First-principles data

tetragonal Sn₂AuLi₂ (001) (space group I4₁/amd), 19.6-Å-thick slab by r2SCAN+SOC (remark: doubtful: it includes the strain energy of another functional's geometry) => surface energy 0.96 J/m2
orthorhombic Na₂CsH₂F (space group Immm), neutral fluorine vacancy, 30-atom supercell, referenced to the pure elements by BEEF-vdW (remark: doubtful: it includes the strain energy of another functional's geometry) => formation energy 6.38 eV
gray As (space group R3̄m), two-dimensional (2D) nanosheet, 1L by rVV10 => hole mass (harmonic mean over directions) 0.140 m_e
trigonal Sn₂Ge₁₃Si (space group P3m1), neutral silicon on the germanium site (site 12 of 13), 48-atom supercell, referenced to the pure elements by MACE-MPA-0 (machine-learned potential) => formation energy 0.10 eV
monoclinic Sc₂Sr₂O₅ (space group C2/m), neutral native oxygen interstitial, calculated in a cell of 36 atoms by PBE0 => calculated widest gap near the Fermi level 6.249 eV, calculated gap between filled and empty levels 6.249 eV
trigonal In₂BNP₂ (space group P3m1), neutral nitrogen on the phosphorus site (4-fold site), calculated in a cell of 24 atoms by PBEsol => mean outward shift of the defect site's first shell of neighbours -0.251 Å, largest shift of a host atom 0.350 Å
SnRuSc₂, (110)-oriented film, ~9 Å thick, indexed on the ordered crystal's axes by r2SCAN => density of states within about 0.2 eV of the Fermi level 0.749 states/eV per atom
tetragonal Ni₃Pt₂ (101) (space group I4/mmm), 5.3-Å-thick slab by CHGNet 0.3.0 (machine-learned potential) => surface energy 1.66 J/m2
tetragonal CuNi (001) (space group I4₁/amd), 12.2-Å-thick slab by r2SCAN (remark: doubtful) => work function 4.82 eV
In6Ga2PtO8 (space group Fm-3m), Co substituting for In, 1 in 12 by r2SCAN+rVV10 => net spin moment of the cell 4 μB, largest spin moment on one atom 2.776 μB
tetragonal AgZr₂ (space group I4/mmm) by optB88-vdW => density of states within about 0.4 eV of the Fermi level 0.815 states/eV per atom
tetragonal Fe₁₂Sc (space group I4/mmm) by PBEsol => density of states within about 0.4 eV of the Fermi level 1.309 states/eV per atom, spin polarisation near the Fermi level 13.60 %, largest spin moment on one atom 2.224 μB
monoclinic PbIn₂ThTe₄ (space group P2/m), bromine replacing tellurium (next to 3 In, 2 Pb and 1 Th), 1 of 16 replaced by r2SCAN+rVV10 (remark: doubtful: the moment doesn't fit the electron count, so bands are partly filled on this k-mesh) => net spin moment of the cell 0.833 μB, largest spin moment on one atom 0.138 μB
PtBi2 (space group P-3m1), neutral Pt vacancy, 27-atom cell, Bi-rich by MACE-MPA-0 (machine-learned potential) (remark: doubtful: it relaxed to a cell whose proportions differ from the given one's by over 8%) => formation energy 0.37 eV
gamma-InSe (space group R3m), strontium replacing indium (site 1 of 2), 1 of 14 replaced by TASK => calculated widest gap near the Fermi level 0.952 eV, calculated gap between filled and empty levels 0.000 eV [experiment: undoped InSe (rhombohedral, R3m): band gap = 1.32 eV (indirect)]
1T-TiTe₂, tantalum replacing titanium, 1 of 9 replaced by rVV10 => density of states within about 0.4 eV of the Fermi level 0.590 states/eV per atom
tetragonal Sc₄Y (space group I4/mmm) by HSE06 => density of states within about 0.2 eV of the Fermi level 1.503 states/eV per atom
SrTiO3 (space group R-3) by HSE06 => volume 13.2 Å³/atom [experiment: SrTiO3 (Pm-3m): volume = 11.91 Å³/atom (diffraction)]
trigonal ZrLaSbO₆ (space group P312) by HSE06 => formation energy -2.78 eV/atom
tetragonal IrRu (110) (space group I4₁/amd), 9.4-Å-thick slab by r2SCAN => work function 4.80 eV
orthorhombic Ag₅PdBa₆ (010) (space group Cmmm), 16.7-Å-thick slab by HISS => density of states within about 0.2 eV of the Fermi level 0.805 states/eV per atom
tetragonal Sn₅In₂Ir₅ (space group I4mm), germanium replacing indium, 1 of 6 replaced by PBEsol (remark: doubtful: the average over energy may be far from the value at the Fermi level itself, and can even change the other way) => density of states within about 0.4 eV of the Fermi level 0.406 states/eV per atom
orthorhombic VAlO₄ (110) (space group Cmcm), 9.1-Å-thick slab by HSE06 => surface energy 1.49 J/m2
monoclinic Cd₄SeTe₃ (space group Pm) by r2SCAN => lattice constant a 7.900 Å, lattice constant b 4.565 Å, lattice constant c 15.13 Å